r2SCAN meta-GGA run on Zn2Hf2GeO8 (space group C2/m, No. 12) (remark: doubtful) finished: hole effective mass (harmonic mean over directions) = 2.462 m_e
r2SCAN meta-GGA run on zirconium titanium oxide (Zr3TiO8) (space group P-43m, No. 215), at 2.5 GPa finished: theoretical lowest direct bandgap = 3.916 eV
DFT (PBEsol) run on Mo-Rh compound Mo2Rh3 (space group I4/mmm, No. 139) finished: N(E) within ~0.2 eV of E_F = 1.180 states/eV per atom
MS2 run on Ni3Si (space group Pm-3m) finished: cell volume per atom = 10.3 A^3/atom
WC run on calcium copper fluoride (CaCuF6) (space group C2/m, No. 12) finished: theoretical electronic band gap = 0.00 eV
rVV10 run on C20H17N3O3 (space group P1, No. 1), at 1.5 GPa finished: distance from hydrogen to the furthest atom in its first coordination sphere = 1.101 angstrom, ΔV/V_0 = -8.116 %
DFT-LDA run on Co-Ni-Ga compound CoNi2Ga (space group P4/mmm, No. 123) finished: lowest zone-center optical phonon frequency (negative if imaginary) = 168.0 cm^-1
HSE06+D3 run on C3H5AuClN (space group P21/m, No. 11) (remark: doubtful) finished: CBM effective mass = 2.21 m_e
HSE06 hybrid DFT run on Ag-In compound Ag5In3 (space group C2/m, No. 12) finished: theoretical electronic band gap = 0.00 eV
TASK run on orthorhombic perovskite barium metatitanate, +1.8% shear strain between [001] and [010] finished: CBM effective mass = 0.88 m_e; vs lab value: BaTiO3 (P4mm): electron mass = 6.5 m_e (n-type)
HSE06 hybrid DFT run on hafnium platinum germanide (HfPtGe) (space group Pnma, No. 62), +1.5% biaxial strain in the (010) plane, other dimensions held finished: theoretical electronic band gap = 0.00 eV
HSE06 hybrid DFT run on Sr4SeTe3 (space group Cmmm), -2.4% uniaxial strain along [100] finished: distance from tellurium to the furthest atom in its first coordination sphere = 3.378 angstrom, average Poisson strain = 0.662 %
HSE06 hybrid DFT run on hafnium selenide (HfSe) (space group P63/mmc, No. 194) finished: theoretical electronic band gap = 0.00 eV
MACE-MPA-0 (machine-learned potential) run on Ta2Co2GeSi (space group Pmc21, No. 26) finished: E_f = -0.58 eV/atom
DFT-LDA run on Pb4GeSe5 (space group I4, No. 79) finished: CBM effective mass = 0.32 m_e
HISS run on GaB2NSb2 (space group P3m1, No. 156) finished: theoretical electronic band gap = 0.00 eV
HSE06 hybrid DFT run on Cs2SrTe2O8 (space group R-3m, No. 166) finished: theoretical lowest direct bandgap = 4.802 eV
SevenNet-0 (machine-learned potential) run on MgZn7S5Se3 (space group P3m1, No. 156) finished: G_VRH = 25.51 GPa, isotropic Young's modulus in the Voigt–Reuss–Hill (VRH) scheme = 67.44 GPa, single-crystal elastic constant C11 = 98.81 GPa, single-crystal elastic constant C12 = 49.16 GPa, single-crystal elastic constant C13 = 39.80 GPa, single-crystal elastic constant C33 = 112.6 GPa
r2SCAN meta-GGA run on V-Ir-Co-Ga compound VIrCoGa (space group F-43m, No. 216) finished: average band velocity magnitude at E_F = 1.520 10⁵ m/s, spin polarization P close to the Fermi level = 90.42 %, highest spin magnetic moment among all atomic sites = 1.617 μ_B
rev-vdW-DF2 run on Ti3Si (space group Pm-3n) finished: cell volume per atom = 15.3 A^3/atom
DFT (PBEsol) run on Ag3AsSe3 (space group R3c, No. 161) finished: hole effective mass (harmonic mean over directions) = 0.348 m_e
SCAN run on MgCuSTe (space group P4/mmm, No. 123), at 4.5 GPa finished: cell volume per atom = 18.6 A^3/atom
BEEF-vdW run on Sc-Pd-Zn-In compound Sc2Pd4ZnIn (space group C2, No. 5) finished: N(E) within ~0.4 eV of E_F = 0.574 states/eV per atom
PBEsol+D3(BJ) run on C6H2Cl2O4 (space group P21/c, No. 14), at 3 GPa finished: cell volume per atom = 10.2 A^3/atom; vs lab value: C6H2Cl2O4 (P21/c) at ambient pressure: volume = 12.31 Å³/atom (100 K, diffraction)
r2SCAN meta-GGA run on SnV2S5Te (space group P3m1, No. 156), +0.5% biaxial strain in the (0001) plane finished: net spin moment = 0.22 μB/atom
OFR2 run on silver sodium indium telluride (AgNaIn2Te4) (space group I-42m, No. 121) finished: hole effective mass (harmonic mean over directions) = 0.258 m_e
HSE06 hybrid DFT run on Cu-Cd compound Cu7Cd (space group Fm-3m, No. 225), at 5 GPa finished: theoretical electronic band gap = 0.00 eV
HSE06 hybrid DFT run on MnHg3Se4 (space group P-43m), spins alternating (001) planes finished: net spin moment = 0.00 μB/atom
PET-OMAD-S+D3(BJ) (machine-learned potential) run on AgH4WNTe4 (space group I-4, No. 82) (remark: without LO-TO splitting) finished: ω_max(Γ) = 3190 cm^-1
r2SCAN meta-GGA run on MgZn3STe3 (space group Amm2, No. 38), +2% uniaxial strain along [100], other dimensions held finished: hole effective mass (harmonic mean over directions) = 0.353 m_e, elastic strain energy = 2.414 meV atom⁻¹, uniaxial stress (+ tensile, − compressive) = 1.449 GPa
r2SCAN+D3(BJ) run on C22H10Cl4N2 (space group P-1), at 6 GPa (remark: doubtful) finished: hole effective mass (harmonic mean over directions) = 1.252 m_e
DFT-LDA run on hafnium silver silicide (HfAgSi2) (space group P4/nmm, No. 129) finished: N(E) within ~0.2 eV of E_F = 0.409 states/eV per atom